{"compound": "WPI", "space_group": "P6̄m2", "system": "P = 4 GPa", "method": "DFT (PBE)", "computed band gap Eg [eV]": 0.00}
{"compound": "MoPt2-type CrNi₂", "space_group": "Immm", "method": "DFT (PBEsol)", "volume per atom [Å3/atom]": 10.5}
{"compound": "ordered Sn₀.₅Si₀.₅O₂", "space_group": "P2", "system": "P = 6 GPa", "method": "r2SCAN meta-GGA", "computed band gap Eg [eV]": 2.55}
{"compound": "In₅N₂P₃", "space_group": "Cm", "system": "under biaxial strain of -3% in the (112̄0) plane", "method": "DFT (PBEsol)", "D(E) averaged from about 0.2 eV below to about 0.2 eV above EF [states/eV per atom]": 0.072, "strain-induced change in total energy [meV/atom]": 17.81, "mean in-plane stress (negative in compression) [GPa]": -4.595}
{"compound": "FePtNi", "space_group": "P3m1", "system": "under biaxial strain of +1% in the (0001) plane", "method": "EAM (force field)", "volume per atom [Å3/atom]": 12.3}
{"compound": "Zr₂Ti₂CN₃", "space_group": "R3̄m", "system": "under biaxial strain of -0.75% in the (0001) plane", "method": "MACE-MPA-0 (machine-learned potential)", "strain-induced change in total energy [meV/atom]": 1.820, "mean in-plane stress (negative in compression) [GPa]": -3.544}
{"compound": "HfTiTaN3", "space_group": "P3m1", "method": "DFT (PBE)", "density [g cm⁻³]": 11.58, "⟨dNN⟩ [Å]": 2.191, "lattice parameter a [Å]": 3.125, "c-axis lattice parameter [Å]": 7.619, "average Ta-site bond length (6 nearest neighbors) [Å]": 2.209}
{"compound": "demicheleite-(Cl) (BiSCl)", "space_group": "Pnma", "system": "+0.5% biaxial strain in the (001) plane", "measured": "unstrained BiSCl (Pnma): volume = 25.79 Å³/atom (diffraction)", "method": "SevenNet-0+D3(BJ) (machine-learned potential)", "volume per atom [Å3/atom]": 25.3}
{"compound": "YGaAlN₃", "space_group": "P2₁", "system": "under uniaxial strain of +0.8% in the [010] direction", "method": "DFT (PBE)", "harmonic mean of the directional hole effective masses [mₑ]": 1.332, "strain-induced change in total energy [meV/atom]": 0.444, "uniaxial stress (tension positive) [GPa]": 1.425}
{"compound": "CdB₂HfO₆", "space_group": "R3̄", "system": "under biaxial strain of +1.6% in the (0001) plane", "method": "DFT (PBEsol)", "lattice parameter a [Å]": 4.978, "c-axis lattice parameter [Å]": 15.28, "density [g cm⁻³]": 6.206, "⟨dNN⟩ [Å]": 1.552, "shortest Cd–neighbor distance in the first coordination shell [Å]": 2.346, "longest Cd bond length in the first coordination shell [Å]": 2.346}
{"compound": "sodium carbonate (Na₂CO₃)", "space_group": "C2/m", "system": "(001) plane strained biaxially by +1.5%, remaining dimensions unchanged", "method": "PBEsol+D3(BJ)", "strain-induced change in total energy [meV/atom]": 2.408, "mean in-plane stress (negative in compression) [GPa]": 2.210}
{"compound": "hafnium carbide (HfC)", "space_group": "P6₃mc", "measured": "HfC (fcc, Fm-3m): density = 12.3 g/cm³", "method": "DFT (PBEsol)", "density [g cm⁻³]": 10.20, "⟨dNN⟩ [Å]": 2.153, "lattice parameter a [Å]": 3.573, "c-axis lattice parameter [Å]": 22.44, "average Hf-site bond length (4 nearest neighbors) [Å]": 2.161}